| crystal | symmetry | system | functional | remark | result | observed |
|---|---|---|---|---|---|---|
| BaMgF4 | Cmc21 | - | r2SCAN+D4 | - | cell length a 4.120 Å; unit cell dimension b 14.418 Å; cell length c 5.804 Å | a = 4.129, b = 14.513, c = 5.818 Å (295 K, powder X-ray diffraction, on the paper's own axes) |
| CdIn2S4 | Fd-3m | on the r2SCAN structure | r2SCAN with independent particles and HSE06's gap | - | electronic contribution to the dielectric constant 6.19 | electronic permittivity 6.5 |
| calcite-type CCdO3 | - | - | BLYP | - | bulk modulus B0 83 GPa | bulk modulus 97 GPa (calcite structure, powder, 300 K, high-pressure energy-dispersive XRD) |
| NdPO4 | P21/c | - | r2SCANh | - | bulk modulus B0 129 GPa | bulk modulus 127 GPa (polycrystal) |
| MoPt2-type Pt2V | Immm | - | DFT-PBEsol | - | formation energy from the elements -0.57 eV per atom | formation enthalpy -111.6 kJ/mol (direct synthesis calorimetry at 1473 K) |
| EuKPSe4 | P21/m | - | PBE+D3 | - | spin magnetic moment of Eu 6.75 μB | - |
| B1 PbS | - | r2SCAN+rVV10 optimized structure | DFT (r2SCAN) | - | electronic contribution to the dielectric constant 14.4 | electronic permittivity 17.2 |
| γ′-AlNi3 | - | - | r2SCANh | - | polycrystalline shear modulus G 103 GPa; orientation-averaged Young's modulus 263 GPa; ν (polycrystalline) 0.281; elastic stiffness c11 272 GPa; elastic stiffness c12 163 GPa; elastic stiffness c13 163 GPa | shear modulus 77.3 GPa (L1_2), Young's modulus 203.1 GPa (cubic L12, ceramic, 300 K), Poisson's ratio 0.308 (γ', polycrystalline average), C11 230 GPa, C12 149 GPa |
| L12 Pt3Sc | Pm-3m | - | r2SCANh | - | average volume per atom 15.6 A^3/atom | volume 15.50 Å³/atom (diffraction) |
| Ge3Mo5 | P63/mcm | - | PBE+D3 | - | cell length a 7.380 Å; cell length c 5.087 Å | - |
| rutile FeF2 | P42/mnm | - | rev-vdW-DF2 | - | elastic stiffness c33 166 GPa; elastic stiffness c44 33.3 GPa; elastic stiffness c66 74.2 GPa | C33 184 GPa (1.5 K) |
| tetragonal BiOBr | P4/nmm | - | BLYP | it relaxed far from the starting structure | cell length a 4.007 Å; cell length c 13.436 Å | a = 3.915, c = 8.076 Å (tetragonal) |
| alpha-PdSn2 | - | - | vdW-DF3-opt2 | - | average volume per atom 22.0 A^3/atom | volume 21.37 Å³/atom (diffraction) |
| double perovskite Cs2NaFeCl6 | Fm-3m | - | r2SCAN+rVV10 | - | formation energy from the elements -1.92 eV per atom | - |
| LiGaS2 | Pna21 | - | r2SCAN+D3 | - | calculated Eg (direct) 3.74 eV | band gap 3.93 eV (300 K, optical absorption) |
| B3 BeSe | - | - | BEEF-vdW | - | formation energy from the elements -0.78 eV per atom | - |